When unstrained AgBiSe2 (R-3m) is measured, the volume is 24.77 Å³/atom (diffraction). Calculations on rhombohedral AgBiSe2 (space group R-3m, #166) (+3% strain applied along the [0001] axis) with PBE yield a cell volume per atom of 25.5 A^3/atom.
With r²SCAN, we obtain for Ti4AlSi3 (space group I4/mmm) a heat of formation of -0.52 eV atom⁻¹.